Simulation summary

Compound, Space group, Case, Method, Remark, Result, experimental value
PtPdSi2, Pmn21, -, DFT (PBEsol), -, cell volume per atom 14.7 Å^3/atom, -
CPH6F, -, sheet, PBE0@PBE, doubtful, EA 1.74 eV, -
ZrSi4Ge5, #119, -, PET-OMAD-S (machine-learned potential), -, frequency of the lowest Γ-point optical mode (negative values denote imaginary frequencies) 38.45 cm⁻¹, -
TaNbN2, #156, -, vdW-DF-cx, -, calculated band gap 0.00 eV, -
HfTiCl8, #3, -, PET-MAD-S 1.6+D3(BJ) (machine-learned potential), -, bulk modulus K 13 GPa, -
LaFeO3 (lanthanum iron oxide), #167, initial space group R-3c, DFT (PBEsol), -, cell volume per atom 11.2 Å^3/atom, LaFeO3 (Pnma): volume = 12.11 Å³/atom (diffraction)
GeS2 (germanium disulphide), -, "2D slab, biaxially strained in plane by -0.8%", hybrid DFT (HSE06), -, calculated band gap 2.59 eV, -
tetragonal strontium acetylide, -, +3% [110] uniaxial strain, DFT (PBEsol), -, ΔE vs. the undeformed cell 4.362 meV per atom; σ_uniaxial (tensile > 0) 2.398 GPa, -
Ge2Ga2Te5, P-3m1, +1.6% biaxial strain in the (0001) plane, rev-vdW-DF2, doubtful, electronic density of states near the Fermi level (within about 0.2 eV) 0.402 states/eV per atom; ΔE vs. the undeformed cell 3.408 meV per atom, -
Mg2GeSnN4, Pc, +2% biaxial strain in the (001) plane, PBE+D3(BJ), -, me* 0.19 m_e, -
Ag3MnAs2O8, #15, -, PBE+U, -, heat of formation -1.31 eV/atom, -
BaSrTa2O6, #123, +0.8% [100] uniaxial strain, DFT (PBE), -, cell volume per atom 13.6 Å^3/atom, -